DFT results

Crystal & Space group & Case & expt. & Functional & Mean atomic volume [Å³ per atom] \\
\hline
InGa$_3$O$_6$ & #146 & biaxially strained by -1.2% in the (0001) plane & - & DFT (PBEsol) & 10 \\
CuW3 & Fm-3m & - & - & DFT (PBEsol) & 15 \\
TiTaCo6 & P4/mmm & -1.5% uniaxial strain along [100] & - & EAM (force field) & 12 \\
GaInBi$_2$ & #156 & - & - & DFT (PBE) & 37 \\
MnCo4Ni3 & P-4m2 & +1.6% biaxial strain in the (100) plane & - & PET-OMat-S (machine-learned potential) & 11 \\
AlPO$_4$ & #82 & - & volume = 12.94 Å³/atom (diffraction) & DFT-LDA & 15 \\
CuPt-ordered Ga$_2$PAs & #160 & - & - & SevenNet-l3i5 (machine-learned potential) & 22 \\
Ca$_2$Zn$_5$O$_7$ & #160 & - & - & DFT (PBE) & 14 \\
HfSi$_2$ & #70 & - & HfSi2 (Cmcm): volume = 16.23 Å³/atom (diffraction) & r2SCAN meta-GGA & 16 \\
MgZn$_3$Te$_4$ & #38 & biaxially strained by +0.75% in the (001) plane & - & PET-OMat-S (machine-learned potential) & 31 \\
Ge$_2$STe & #8 & biaxially strained by -3% in the (100) plane & - & DFT (PBE) & 25 \\
Sn$_5$S$_8$Se$_2$ & #164 & - & - & PBE+D3(BJ) & 23 \\